K2Mn(SO4)2·2H2O (P-1, No. 2) by PBE0 → atomic volume 12.2 A^3/atom; vs lab value: volume = 11.94 Å³/atom (diffraction)
MnP-type GeRh by r²SCAN+D4 → atomic volume 14.9 A^3/atom; vs lab value: volume = 15.01 Å³/atom (diffraction)